1. kieserite-type CoSO4·H2O, transition: Néel: r2SCAN+U fit to orders, Monte Carlo T_N from exchange constants fitted to spin-configuration energies 17 K
2. BaGeO3 (space group Cmcm): HSE06 magnetization M 0.00 Bohr magnetons per atom
3. ScH2 (space group Pnma): PBE formation energy per atom -0.49 eV atom⁻¹ [experiment: ScH2 (Fm-3m): formation enthalpy -48 kcal/mol (from dissociation pressures)]
4. K4ZnBi2 (space group C222_1): r2SCAN+rVV10 magnetization M 0.00 Bohr magnetons per atom
5. K8Li8Cd3S11 (space group I-4m2), compare: mixture: PBEsol volume calculated with the PBEsol functional 21.68 Å³/atom, PBEsol formation energy -1.123 eV atom⁻¹
6. lenaite (AgFeS2): HSE06 calculated electronic band gap 1.88 eV [experiment: AgFeS2 (I-42d): band gap 0.88 eV (nanostructure, optical measurements on nanowire ensembles)]
7. NiTiO3 (space group R3c): r2SCAN+rVV10 largest local moment 1.59 Bohr magnetons, μ0M 0.00 T, FM stabilisation energy against the most favourable competing order -14.2 meV per magnetic atom [experiment: NiTiO3 (trigonal, R-3): ordered moment 2.2 μB (for Ni, 4.2 K); NiTiO3 (R-3): saturation moment per atom 0.446 μB (in a saturating field, 1.5 K, pulsed-field magnetisation)]
8. Ti4Nb13 (space group I4/m): r2SCAN formation energy per atom 0.03 eV atom⁻¹
9. BaSrHf2O6 (space group P42/mcm): r2SCAN+rVV10 magnetization M 0.00 Bohr magnetons per atom
10. MnZn2As2 (space group P-3m1): PBE largest local moment 4.15 Bohr magnetons, μ0M 0.00 T, absolute DOS spin polarization at EF 0.0 %, FM stabilisation energy against the most favourable competing order -60 meV per magnetic atom
11. Li5InTe4 (space group I-42m): HSEsol calculated smallest valence-to-conduction band separation at the same k-point 2.27 eV, theoretical density 4.10 g cm⁻³
12. Ta2NbCl7 (space group C2/m): r2SCAN+rVV10 theoretical density 5.27 g cm⁻³, E_coh 4.79 eV atom⁻¹
13. BaCa(SO4)2 (space group P-3m1): r2SCAN theoretical density 3.22 g cm⁻³, E_compound − E_competing phases 37 meV per atom, E_coh 5.09 eV atom⁻¹
14. SrPa2O6 (space group Cmmm): r2SCAN formation energy per atom -3.81 eV atom⁻¹
15. Li2NiMn2TiO8 (space group C2/m): r2SCAN+U volume 10.0 Å³/atom
16. stannite Cu2CdSnTe4: r2SCAN incompressibility 49 GPa